Within r2SCAN+rVV10, rhombohedral GaAlS3 (space group R3m) is found to have a cell volume per atom of 19.6 Å³/atom.
tetragonal ZrTaN (space group P4/nmm) was studied in r²SCAN, where its cell volume per atom equals 14.2 Å³/atom.
tetragonal LaOs2B2 (space group I4/mmm) was studied in r2SCAN+rVV10, where its cell volume per atom equals 16.2 Å³/atom.
Within r²SCAN, Sn2Nb5O12 (space group P-1) is found to have a cell volume per atom of 14.3 Å³/atom.
orthorhombic TbSnGe (space group Cmcm) was studied in r²SCAN, where its cell volume per atom equals 23.9 Å³/atom.
hexagonal W3C2 (space group P63/mmc) was studied in r²SCAN, where its cell volume per atom equals 11.7 Å³/atom.
Within r²SCAN, tetragonal CsPd2Si2 (space group I4/mmm) is found to have a cell volume per atom of 25.3 Å³/atom.
tetragonal NbRhPd2 (space group I4/mmm) was studied in r²SCAN, where its cell volume per atom equals 15.0 Å³/atom.
orthorhombic LaGe (space group Cmcm) was studied in r²SCAN, where its cell volume per atom equals 27.0 Å³/atom.
Within r²SCAN, rhombohedral Zr3N2 (space group R-3c) is found to have a cell volume per atom of 14.5 Å³/atom.
Within r²SCAN, cubic Ag3PO4 (space group P-43m) is found to have a cell volume per atom of 14.3 Å³/atom. Measurements on Ag3PO4 (P-43n) find a volume of 13.68 Å³/atom (diffraction).
Within r²SCAN, trigonal Hf3Hg4B4 (space group P-3m1) is found to have a cell volume per atom of 15.3 Å³/atom.
rhombohedral Gd2O3 (space group R-3m) was studied in r²SCAN, where its cell volume per atom equals 14.2 Å³/atom. Experiment gives Gd2O3 (Ia-3) a volume of 15.70 Å³/atom (diffraction).
Within r²SCAN, orthorhombic V3Ni10Cu5Pb2 (space group Amm2) is found to have a cell volume per atom of 13.1 Å³/atom.
Within r2SCAN+rVV10, tetragonal Zn5O2(PO4)2 (space group I-42d) is found to have a cell volume per atom of 12.5 Å³/atom.
Within HSE, monoclinic MgBeSi2N4 (space group Pc) is found to have a cell volume per atom of 9.4 Å³/atom.
Within r²SCAN, tetragonal Zr5Ge3 (space group I4/mcm) is found to have a cell volume per atom of 19.8 Å³/atom.
Ba2ZnAs2S6 (space group P21) was studied in optB86b-vdW, where its cell volume per atom equals 27.1 Å³/atom.
Within GGA-PBEsol, rhombohedral MoCr3Ge4 (space group R3) is found to have a cell volume per atom of 13.7 Å³/atom.
Within r²SCAN, rhombohedral PdInSe2 (space group R-3m) is found to have a cell volume per atom of 20.9 Å³/atom.
Within r²SCAN, triclinic La12CrMo11N36 (space group P1) is found to have a cell volume per atom of 16.2 Å³/atom.
Within r2SCAN+U, triclinic LiNd3CuHf(SO4)4(TeO3)4 (space group P1) is found to have a cell volume per atom of 14.2 Å³/atom.
monoclinic HfNb4C3NH (space group Cm) was studied in GGA-PBEsol, where its cell volume per atom equals 10.9 Å³/atom.
Within r²SCAN, ScFe2Ge (space group I4/mmm) is found to have a cell volume per atom of 14.8 Å³/atom.
Within r²SCAN, tetragonal Fe4Pt3Au (space group P4/mmm) is found to have a cell volume per atom of 14.2 Å³/atom.
Within r²SCAN, Fe3Co8Si5 (space group Pm-3m) is found to have a cell volume per atom of 10.8 Å³/atom.
Within r²SCAN, La2Pd2O5 (space group P42/m) is found to have a cell volume per atom of 14.1 Å³/atom. Experimentally, it has a volume of 14.05 Å³/atom (diffraction).
Within r2SCAN+rVV10, tetragonal Na2Pd5AlI2Cl2 (space group I4/mmm) is found to have a cell volume per atom of 21.9 Å³/atom.
MgHfPt2Sb2 (space group P-4m2) was studied in r2SCAN+rVV10, where its cell volume per atom equals 21.0 Å³/atom.
Within r²SCAN, tetragonal Li7Ag32AuF40 (space group P4) is found to have a cell volume per atom of 13.1 Å³/atom.
triclinic ordered In0.5Ga1.5O3 (space group P-1) was studied in r²SCAN, where its cell volume per atom equals 11.4 Å³/atom.
Within r²SCAN, monoclinic Hf4SbN4Te (space group P2/m) is found to have a cell volume per atom of 16.4 Å³/atom.